DFT results

When monoclinic BiGe2SbSeTe4 (Cm) is calculated with PBE, the ΔH_f is -0.1 eV atom⁻¹.

We ran LAK on orthorhombic PdSn4 (Ccce) (remark: doubtful: it includes the strain energy of another functional's geometry) and found that its ΔH_f is 0.1 eV atom⁻¹. When PdSn4 (Ccce) is measured, the formation enthalpy is -135 kJ/mol.

When LiSrB3S6 (Cc) is calculated with PET-OMAD-S (machine-learned potential), the ΔH_f is -0.9 eV atom⁻¹.

When trigonal HfSe6TiZr (P3m1) is calculated with r²SCAN (remark: doubtful: it includes the strain energy of another functional's geometry), the ΔH_f is -1.4 eV atom⁻¹.

When CuPt-ordered In0.5Ga0.5As (R3m) is calculated with r²SCAN (remark: doubtful: it includes the strain energy of another functional's geometry), the ΔH_f is -0.4 eV atom⁻¹.

We ran r²SCAN on HfZrTiN3 (Imm2) (remark: doubtful: it includes the strain energy of another functional's geometry) and found that its ΔH_f is -1.9 eV atom⁻¹.

When orthorhombic CuTi (Amm2) is calculated with PBE, the ΔH_f is 0.0 eV atom⁻¹. Measurements on CuTi (P4/nmm) find a formation enthalpy of -22.25 kJ/mol (calorimetry).

When a 2D slab of rhombohedral BiSbTe3 (R3m) (1-layer-thick film) is calculated with r²SCAN+rVV10 (remark: doubtful: it includes the strain energy of another functional's geometry), the ΔH_f is -0.1 eV atom⁻¹.

We ran PBEsol on monoclinic ordered In0.4Ga0.2Al0.4Sb (Cm) (remark: doubtful: it includes the strain energy of another functional's geometry) and found that its ΔH_f is -0.1 eV atom⁻¹.

We ran r²SCAN on trigonal K2PtSi2 (P-3m1) and found that its ΔH_f is -0.1 eV atom⁻¹.

We ran r²SCAN on monoclinic MoNi2Pt2Ti (Cm) (remark: doubtful: it includes the strain energy of another functional's geometry) and found that its ΔH_f is -0.5 eV atom⁻¹.

When TiNiAl4 (Amm2) is calculated with PET-OMat-S (machine-learned potential), the ΔH_f is -0.4 eV atom⁻¹.